DFT results

Co2Ni2BiAs3 (Pmm2), at 20 GPa
functional: SevenNet-0 (machine-learned potential)
V/N: 13.7 Å^3/atom

CoRu (Cmme)
functional: PET-OMat-S (machine-learned potential)
V/N: 12.9 Å^3/atom

InGaNSb (Pmm2)
functional: r2SCAN meta-GGA
V/N: 21.0 Å^3/atom

Fe8PtNi3 (P-3m1), -0.75% uniaxial strain along [0001]
functional: DFT (PBEsol)
V/N: 11.6 Å^3/atom

CoFe (R-3m), at 7.5 GPa
functional: PET-OMat-S (machine-learned potential)
V/N: 10.0 Å^3/atom
expt.: CoFe (Pm-3m) at ambient pressure: volume 11.66 Å³/atom (diffraction)

Cd2Hg6SeSTe6 (R3m)
functional: DFT (PBEsol)
V/N: 32.6 Å^3/atom

La2CoTiO6 (P4/mmm)
functional: CHGNet 0.3.0 (machine-learned potential)
V/N: 12.2 Å^3/atom

HfW2CN2 (P3m1), at 3 GPa
functional: DFT (PBEsol)
V/N: 10.5 Å^3/atom

Al5GaN6 (P3m1)
functional: r2SCAN meta-GGA
V/N: 10.6 Å^3/atom

Rb2KAlF6 (Fm-3m)
functional: MACE-MPA-0 (machine-learned potential)
V/N: 17.2 Å^3/atom

L12 ScAl3 (Pm-3m)
functional: PET-OMat-S (machine-learned potential)
V/N: 17.3 Å^3/atom

TaHf4C2N3 (R-3m), +0.8% biaxial strain in the (0001) plane
functional: DFT-LDA
V/N: 11.3 Å^3/atom

AgSbVO4 (P4322)
functional: PBE+U
V/N: 13.8 Å^3/atom

NiSi (Pmmn)
functional: DFT (PBEsol)
V/N: 11.4 Å^3/atom
expt.: NiSi (Pnma): volume 12.15 Å³/atom (diffraction)

Ruddlesden-Popper Sr2MoO4
functional: DFT (PBEsol)
V/N: 13.8 Å^3/atom

ordered Ge1.5Si1.5N4 (Pm)
functional: CHGNet 0.3.0 (machine-learned potential)
V/N: 11.7 Å^3/atom

CrTiCN (Cm), +1.2% biaxial strain in the (001) plane
functional: MACE-MPA-0 (machine-learned potential)
V/N: 8.9 Å^3/atom

Ca4GeBr4 (P-43m)
functional: DFT (PBEsol)
V/N: 34.5 Å^3/atom

TaMo3S8 (Imm2), -2.25% biaxial strain in the (010) plane
functional: GFN1-xTB (tight binding)
remark: doubtful: it relaxed to a cell whose proportions differ from the given one's by over 8%
V/N: 16.7 Å^3/atom

YCrO3 (Pnma), -1% biaxial strain in the (100) plane
functional: MACE-MPA-0+D3(BJ) (machine-learned potential)
remark: not the ground state
V/N: 11.1 Å^3/atom

MnPtSb (F-43m)
functional: AM05
V/N: 19.2 Å^3/atom
expt.: volume 19.96 Å³/atom (diffraction)

rock-salt TaC (Fm-3m)
functional: r2SCAN meta-GGA
V/N: 11.1 Å^3/atom
expt.: volume 11.04 Å³/atom (diffraction)

tetragonal MoO2, started as P21/c
functional: DFT (PBE)
V/N: 11.6 Å^3/atom
expt.: volume 11.02 Å³/atom (diffraction)

TiO2 (P6_3/mmc)
functional: PET-OMat-S (machine-learned potential)
V/N: 24.8 Å^3/atom
expt.: TiO2 (P42/mnm): volume 10.41 Å³/atom (diffraction)

cubic perovskite PbSnO3
functional: SCAN
V/N: 13.5 Å^3/atom
expt.: PbSnO3 (Fd-3m): volume 15.39 Å³/atom (diffraction)

Cr3C2N (P-62m), -0.8% biaxial strain in the (0001) plane
functional: DFT (PBE)
remark: doubtful
V/N: 8.1 Å^3/atom

NaTaO3 (R3c)
functional: DFT (PBE)
V/N: 12.2 Å^3/atom
expt.: NaTaO3 (Pnma): volume 11.74 Å³/atom (diffraction)

Ag3Cu9Sn4 (Pm), +4.5% uniaxial strain along [001]
functional: DFT (PBE)
V/N: 16.1 Å^3/atom

ilmenite AgSbO3 (R-3)
functional: DFT (PBEsol)
V/N: 13.7 Å^3/atom
expt.: AgSbO3 (Fd-3m): volume 13.44 Å³/atom (298 K, diffraction)

NiRu (R-3m)
functional: PET-OMat-S (machine-learned potential)
V/N: 12.5 Å^3/atom

GaAlP2 (F-43m)
functional: DFT (PBEsol)
V/N: 20.3 Å^3/atom

Pd5CaSe (P4/mmm)
functional: DFT (PBEsol)
V/N: 16.6 Å^3/atom